First-principles data

CuSmBaS3 in Cmcm by r²SCAN -> mean atomic volume 23.9 A^3/atom
CrMg2F6 in Pmn21 by r2SCAN+rVV10 -> mean atomic volume 11.6 A^3/atom
Cu3BaO4 in P4/mmm by r²SCAN -> mean atomic volume 14.9 A^3/atom [experiment: Cu3BaO4 (Cmmm): volume 14.80 Å³/atom (diffraction)]
AlCdCsSe3 in C2 by r²SCAN -> mean atomic volume 35.9 A^3/atom